compound; space group; case; functional; result; experiment
Na2ScBiSe2S2; P2/m; -; PET-MAD-S 1.6 (machine-learned potential); "modulus of rigidity (Hill average) 28.37 GPa; polycrystalline Young's modulus (Hill) 69.62 GPa; Poisson's ratio (Hill) 0.227; longitudinal sound velocity v_l (polycrystalline) 4.186 km/s; transverse acoustic velocity v_T in polycrystalline form 2.488 km/s; θ_D from elastic constants 285.8 K"; -
Mn2Ti3AlS8; R-3m; -; r2SCAN meta-GGA; calculated E_g 0.00 eV; -
VPt3Se6Te2; P3m1; -2% uniaxial strain along [11-20]; rev-vdW-DF2; "spin polarization around the Fermi energy 44.30 %; largest on-site spin moment 1.650 μ_B; E_strain 2.042 meV atom⁻¹; uniaxial normal stress (compression negative) -1.511 GPa"; -
carbon; No. 12; -0.5% [100] uniaxial strain; HSE06 hybrid DFT; calculated E_g 4.77 eV; unstrained C (diamond, Fd-3m): band gap 5.33 eV
Pd₃Fe; No. 59; FM configuration; r2SCAN meta-GGA; magnetic moment per atom 1.08 Bohr magnetons per atom; Pd3Fe (phase not stated): saturation moment per atom 1.09 μB (atomically ordered, extrapolated to 0 K and infinite field, magnetic induction)
Ru₂GdSi₂; No. 139; -; DFT (PBEsol); "volumetric mass density 8.401 g cm⁻³; average distance from each atom to its closest neighbor 2.521 Å; lattice parameter a 4.145 Å; c-axis lattice parameter 9.561 Å; mean distance d_avg of the 16 nearest atoms from the Gd site 3.177 Å"; a = 4.165, c = 9.613 Å (tetragonal ThCr2Si2-type, 300 K, neutron powder diffraction)
Sc2Bi2TeSe; P4mm; -1% biaxial strain in the (100) plane; MS1; DOS near E_F (about ±0.2 eV) 0.159 states/eV per atom; -
In₂YRbI₆; No. 146; -; r2SCAN+rVV10; hole conductivity effective mass (directional harmonic mean) 0.886 m0; -